DFT results

Calculations on LuRhSn [P31m] with DFT (r2SCAN) yield a lattice constant a of 7.549 Å and a lattice constant c of 3.650 Å. Calculations on V3PdCu [I4mm] with DFT (r2SCAN) yield a lattice constant a of 3.017 Å, a lattice constant c of 14.48 Å, a density of 8.133 g/cm³, a mean distance to the nearest neighbour of 2.563 Å and a shortest distance between two atoms of 2.539 Å. Calculations on Zn replacing Al (ZnAl) (site 1 of 4) in Co3Cu4Al7 [P4/mmm, No. 123] (7.14% Zn) with DFT (PBEsol) yield a lattice constant a of 2.878 Å, a lattice constant c of 20.53 Å, a mean distance from the doped site to its 14 nearest neighbours of 2.664 Å and a change in volume per atom of -0.201 %. Calculations on ScBiRu2O6 [R3, No. 146] with DFT (r2SCAN) yield a lattice constant a of 5.463 Å and a lattice constant c of 13.71 Å. Calculations on Ti2Ru [Cmcm, No. 63] with DFT (r2SCAN) yield a lattice constant a of 3.093 Å, a lattice constant b of 13.30 Å, a lattice constant c of 4.431 Å, a density of 7.171 g/cm³, a mean distance to the nearest neighbour of 2.600 Å and a shortest distance between two atoms of 2.580 Å. Calculations on La2Au [Pnma, No. 62] with DFT (r2SCAN) yield a lattice constant a of 7.461 Å, a lattice constant b of 5.183 Å, a lattice constant c of 9.501 Å, a density of 8.583 g/cm³, a mean distance to the nearest neighbour of 3.058 Å and a shortest distance between two atoms of 3.047 Å. Measurements on it find a = 7.506 Å (single crystal, 295 K, single-crystal X-ray diffraction, on the paper's own axes). Calculations on LaHf2Ir2 [I4/mmm, No. 139] with DFT (r2SCAN) yield a lattice constant a of 4.507 Å, a lattice constant c of 11.04 Å, a density of 13.04 g/cm³, a mean distance to the nearest neighbour of 2.816 Å and a shortest distance between two atoms of 2.641 Å. Calculations on Ti2NbSn [Fm-3m, No. 225] with DFT (r2SCAN) yield a lattice constant a of 6.574 Å. Calculations on Ga3SiCN3 [Pm, No. 6] with DFT (r2SCAN) yield a lattice constant a of 5.148 Å, a lattice constant b of 3.149 Å, a lattice constant c of 5.464 Å, a density of 5.462 g/cm³, a mean distance to the nearest neighbour of 1.872 Å and a β of the conventional cell of 90.34 °. With DFT (r2SCAN), we obtain for La3Cu4Zn7 [C2/m, No. 12] a lattice constant a of 15.65 Å, a lattice constant b of 4.378 Å and a lattice constant c of 8.900 Å. Calculations on ScPt9Sn2 [P4/mmm, No. 123] with DFT (r2SCAN) yield a lattice constant a of 4.006 Å and a lattice constant c of 12.05 Å. Calculations on Rb replacing Ba (RbBa) (10-fold site) in Ba4B2N4O [Cmce, No. 64] (1 in 16) with DFT (r2SCAN) yield a lattice constant a of 15.90 Å, a lattice constant b of 7.279 Å, a lattice constant c of 7.308 Å, a mean distance from the doped site to its 10 nearest neighbours of 3.057 Å and a change in volume per atom of 0.119 %. With DFT (r2SCAN), we obtain for Pb substituting for Cu in BaScCuSe3 [Cmcm] (16.7% Pb) a lattice constant a of 4.166 Å, a lattice constant b of 14.06 Å, a lattice constant c of 10.27 Å, a mean distance from the doped site to its 4 nearest neighbours of 2.788 Å and a change in volume per atom of 3.772 %. Calculations on Zr2Ni2Ag [P4/mbm, No. 127] with DFT (r2SCAN) yield a lattice constant a of 7.097 Å, a lattice constant c of 3.269 Å, a density of 8.223 g/cm³, a mean distance to the nearest neighbour of 2.614 Å and a shortest distance between two atoms of 2.509 Å. With DFT (PBEsol), we obtain for As replacing O (As_{O}) in spinel Mg2VO4 (1 in 16) a lattice constant a of 8.484 Å, a mean distance from the doped site to its nearest neighbour of 2.101 Å and a change in volume per atom of 5.654 %. Calculations on TaPd3 [P63/mmc, No. 194] with DFT (r2SCAN) yield a lattice constant a of 5.504 Å, a lattice constant c of 4.640 Å, a density of 13.65 g/cm³, a mean distance to the nearest neighbour of 2.733 Å and a shortest distance between two atoms of 2.727 Å. Calculations on Cu substituting for Ni (site 1 of 2) in Mn3Fe3Co2Ni2 [P4mm] (12.5% Cu) with DFT (PBEsol) (remark: doubtful) yield a lattice constant a of 2.433 Å, a lattice constant c of 17.59 Å, a mean distance from the doped site to its 12 nearest neighbours of 2.482 Å and a change in volume per atom of 0.304 %. Calculations on Cl replacing S (ClS) (site 1 of 3) in ordered HfS1.5Se0.5 [P3m1, No. 156] (1 in 12) with r²SCAN+D3(BJ) yield a lattice constant a of 3.638 Å, a lattice constant c of 11.95 Å, a mean distance from the doped site to its 3 nearest neighbours of 2.657 Å and a change in volume per atom of -0.295 %. With DFT (r2SCAN), we obtain for N replacing C (N_{C}) (next to 2 Hf, 3 Ta and 1 V) in HfTa4VC4 [P2/m, No. 10] (1 in 16) a lattice constant a of 5.416 Å, a lattice constant b of 3.127 Å, a lattice constant c of 7.633 Å, a mean distance from the doped site to its 6 nearest neighbours of 2.212 Å and a change in volume per atom of -0.289 %. Calculations on Zn substituting for In in Mg2InGa [P4/mmm] (25% Zn) with DFT (r2SCAN) (remark: doubtful: the k-mesh, or the interpolation on it, may be too coarse) yield a lattice constant a of 3.093 Å, a lattice constant c of 8.346 Å, a mean distance from the doped site to its 12 nearest neighbours of 3.103 Å and a change in volume per atom of -3.308 %. Calculations on Sb replacing Pt (SbPt) in fluorite-type PtSn2 (1 in 8) with DFT (r2SCAN) yield a lattice constant a of 6.586 Å, a mean distance from the doped site to its 8 nearest neighbours of 3.042 Å and a change in volume per atom of 4.756 %. Calculations on Ni replacing vanadium (Ni_{V}) in MgVO3 [Cmcm, No. 63] (25% Ni) with DFT (r2SCAN) yield a lattice constant a of 5.251 Å, a lattice constant b of 10.09 Å, a lattice constant c of 5.229 Å, a mean distance from the doped site to its nearest neighbour of 1.732 Å and a change in volume per atom of -0.143 %. With DFT (PBEsol), we obtain for Zn replacing Co (ZnCo) (4-fold site) in hexagonal dicobalt phosphide (1 in 18) a lattice constant a of 5.754 Å, a lattice constant c of 3.295 Å, a mean distance from the doped site to its 4 nearest neighbours of 2.364 Å and a change in volume per atom of 1.463 %. Calculations on Si substituting for Ga (next to 3 As and 1 P) in Ga3Al3PAs5 [Pmm2] (1 in 6) with DFT (r2SCAN) yield a lattice constant a of 4.053 Å, a lattice constant b of 11.93 Å, a lattice constant c of 5.545 Å, a mean distance from the doped site to its 4 nearest neighbours of 2.374 Å and a change in volume per atom of -0.133 %.